Q: What does DFT-r2SCAN give for Li₃Y₃AgCuZn (P6̄)?
A: The mean atomic volume is 21.4 Å^3/atom.

Task: estimate the DFT-PBEsol result for TiMnRhGe (F4̄3m).
Answer: bulk modulus K 228 GPa

Task: estimate the DFT-r2SCAN result for Pt₆AgAu (P4/mmm) (under biaxial strain of -1.5% in the (001) plane).
Answer: electronic DOS in a window of about ±0.2 eV centered on the Fermi energy 0.898 states/eV per atom and half-trace of the in-plane stress tensor (compression negative) -3.433 GPa

Task: estimate the OFR2 result for VCu3 (P63/mmc).
Answer: net magnetic moment μ 0.00 μB/atom

Q: What does rev-vdW-DF2 give for ZrSnTe₄ (Imm2)?
A: The mean atomic volume is 30.0 Å^3/atom.

Q: What does PBEsol+SOC give for VHfS₄ (I4̄) (FM state) (remark: doubtful: the average over energy may be far from the value at the Fermi level itself, and can even change the other way)?
A: The electronic DOS in a window of about ±0.4 eV centered on the Fermi energy is 0.498 states/eV per atom.

Task: estimate the DFT-r2SCAN result for CrAl₃ (I4/mmm) (uniaxial [001] strain of -1%) (remark: not the ground state; doubtful).
Answer: mean atomic volume 14.6 Å^3/atom

Q: What does DFT (LDA) give for Sc₂ZrNiCu₂Al₃ (Amm2) (under biaxial strain of +2.25% in the (100) plane)?
A: The electronic DOS in a window of about ±0.2 eV centered on the Fermi energy is 0.564 states/eV per atom.

Q: What does DFT-PBEsol give for RuNi₂AgCu₄ (R3̄m)?
A: The mean atomic volume is 12.1 Å^3/atom.

Q: What does SCAN+rVV10 give for Rb₂LiNF₆ (Fm3̄m)?
A: The calculated energy band gap is 3.04 eV.

In the lab, BiMnO3 (monoclinic distorted perovskite, C2/c) shows a band gap of 0.9 eV (powder, soft X-ray emission and absorption).
Q: What does DFT-HSE06 give for BiMnO3 (C2/c) (spins alternating (100) planes)?
A: The calculated energy band gap is 1.85 eV.

Q: What does r²SCAN+D4 give for AgSbSeS (R3m)?
A: The mean atomic volume is 22.2 Å^3/atom.

Task: estimate the DFT-HSE06 result for Na3AuS2 (R32) (on the lattice of Ag3AuS2) (remark: doubtful: a control may not isolate what it is meant to, or may not be quite as described).
Answer: electron effective mass m* 0.59 mₑ

Task: estimate the DFT-HSE06 result for MgGaBSe₂STe (P1).
Answer: calculated energy band gap 2.97 eV

Q: What does DFT-r2SCAN give for TiCoSi (Pnma) (uniaxial [100] strain of -2%)?
A: The mean atomic volume is 12.7 Å^3/atom.

Task: estimate the MS-PBEl result for Hg₃Zn₂S₅ (I4̄m2) (lattice parameters set to Cd₃Zn₂S₅ values).
Answer: calculated energy band gap 0.52 eV

Q: What does WC give for tungsten tetraboride (Immm) (shear strain of +2.25% between the [100] and [010] directions)?
A: The electronic DOS in a window of about ±0.2 eV centered on the Fermi energy is 0.084 states/eV per atom.

Experiment gives KAgCdS2 (alloy, P-3m1) a band gap of 1.92 eV (diffuse reflectance).
Q: What does DFT-r2SCAN give for KAgCdS2 (P2/c)?
A: The calculated smallest direct gap is 2.780 eV.

Q: What does DFT-PBEsol give for Mo₄Co₂NiRu (Pmm2)?
A: The mean atomic volume is 13.1 Å^3/atom.

Task: estimate the SevenNet-0 (machine-learned potential) result for In₂O₂Te (I4/mmm).
Answer: softest optical mode frequency at q = 0 (negative if unstable) -85.70 cm-1

Task: estimate the HSE06+D3 result for Hf₂SnS₂Se₄ (P3m1).
Answer: calculated smallest direct gap 2.133 eV and hole eff. mass (directional harmonic avg.) 0.282 mₑ

Task: estimate the r²SCAN+D3(BJ) result for Hf₂ZrSnS₈ (P1̄) (P1̄-ordered).
Answer: E_f -1.53 eV/atom

Task: estimate the DFT-PBEsol result for Ga₂AlB₂N₅ (R3m) (under 3 GPa pressure).
Answer: mean atomic volume 8.9 Å^3/atom

Task: estimate the PET-OMat-S (machine-learned potential) result for Rb₂PtBrCl₂I (Amm2) (remark: without LO-TO splitting).
Answer: highest optical phonon frequency at Γ 301 cm-1

Task: estimate the TASK result for Pb2AgCuS2F2 (P-4m2).
Answer: electron effective mass m* 0.93 mₑ

Task: estimate the MS1 result for PtNi3S6 (R3) (remark: doubtful: it includes the strain energy of another functional's geometry).
Answer: E_f -0.23 eV/atom

Task: estimate the PBEsol+DMFT result for Fe₃CoSi₄ (R3).
Answer: highest long-lived on-site d-electron moment in the paramagnetic (PM) phase 0.388 μB, largest instantaneous d-electron local moment 1.635 μB and effective mass enhancement 1.547

Q: What does rVV10 give for TaWNb2S8 (P3m1)?
A: The E_f is -1.08 eV/atom.

Q: What does rMS-RPBEl give for GdCu₂Al₃ (P6/mmm) (remark: doubtful: it includes the strain energy of another functional's geometry)?
A: The E_f is -0.44 eV/atom.

Task: estimate the RPA@r²SCAN result for V₅Pd (P4/mmm).
Answer: E_f -0.11 eV/atom

Task: estimate the DFT-PBEsol result for Ag₂ZnSiSe₂Te₂ (C2) (uniaxial [100] strain of -2%).
Answer: elastic strain energy 1.333 meV/atom and σ_uniaxial (tensile > 0) -0.754 GPa

Q: What does DFT-r2SCAN give for Ba₂PbWO₆ (C2/m) (remark: doubtful)?
A: The electron effective mass m* is 0.61 mₑ.